First-principles data

LaH2F (P6/mmm), under uniaxial strain of +2% in the [11-20] direction | GW (G₀W₀@PBE) | calculated minimum vertical band gap 3.596 eV
ordered In0.25Ga0.75Te (P3m1), under uniaxial strain of +0.5% in the [1-100] direction | SevenNet-l3i5+D3(BJ) (machine-learned potential) | strain-induced change in total energy 0.105 meV per atom | σ (uniaxial, tension positive) 0.217 GPa
ordered W0.5Mo0.5O3 (Imma), P = 4.5 GPa | PET-OMAD-S (machine-learned potential) | average volume per atom 13.5 A^3/atom
beta-quartz GeO2 | LDA (remark: doubtful) | mh* (harmonic average over directions) 2.972 mₑ
ordered In0.25Ga0.25Al0.5N (P3m1) | SevenNet-l3i5 (machine-learned potential) | bulk modulus 164 GPa
ReSeTe, two-dimensional (2D) nanosheet | r²SCAN (remark: doubtful) | work function Φ 3.66 eV
PdAg2Cu3Sn2 (Pm), under uniaxial strain of -1.6% in the [100] direction | LDA | average volume per atom 15.2 A^3/atom
Cd5HgS3Se3 (Cm) | MACE-MPA-0 (machine-learned potential) | bulk modulus 44 GPa
In2GaAs3 (Imm2), (001) plane strained biaxially by +1% | SevenNet-l3i5 (machine-learned potential) | average volume per atom 27.9 A^3/atom
MnFeAs2O7 (C2) | PBE+U | cell parameter a 6.764 Å | b-axis length 8.913 Å | unit cell dimension c 4.850 Å | cell angle beta (conventional cell) 102.1 deg
CsTlFBr (P4mm) | LDA | electron band mass 0.46 mₑ
Pd4VSi (Pmmn) | r²SCAN (remark: not the ground state) | net spin moment 0.33 μB/atom
NiAs2 (C2/c), +3% uniaxial strain along [001], other dimensions held | GGA-PBE | lowest optical-branch frequency at the BZ center (negative for an imaginary mode) -73.91 cm-1
SnSi4C5 (P3m1) | GGA-PBE | average volume per atom 11.6 A^3/atom
AsGa2AlN4 (Pm) | PET-OMAD-S+D3(BJ) (machine-learned potential) | bulk modulus 148 GPa
SiO2 (C2), (001) plane strained biaxially by +2% | non-SCC DFTB (tight binding) | average volume per atom 16.6 A^3/atom [measured: unstrained SiO2 (P3221): volume 12.56 Å³/atom (diffraction)]
ZrMoS5 (I4mm), P = 2 GPa | GGA-PBEsol | ΔV/V -3.849 %
W2Co2CS (Pmn21) | GGA-PBE | cell parameter a 3.914 Å | b-axis length 5.239 Å | unit cell dimension c 6.770 Å | ρ 12.67 g/cm^3 | ⟨dNN⟩ 2.031 Å | shortest center-to-vertex distance in the Co coordination polyhedron 1.899 Å
Pb2SnHgTe4 (P4/mmm) | GGA-PBEsol (remark: without LO-TO splitting) | highest-frequency Γ mode without LO–TO splitting 116 cm-1
NbSiC2 (P-4m2) | GGA-PBE | average volume per atom 12.5 A^3/atom
In5Ga3N8 (P-4) | GFN1-xTB (tight binding) | average volume per atom 15.4 A^3/atom
In2CO (P4/mmm) | MACE-MPA-0 (machine-learned potential) | E_f -0.02 eV/atom
ordered Ba0.5Sr0.5NbO3 (P4/mmm), P = 5 GPa | LDA | calculated electronic band gap 0.00 eV
Sr2PdZnSi6 (Cm), at 5 GPa | MS2 | calculated electronic band gap 0.00 eV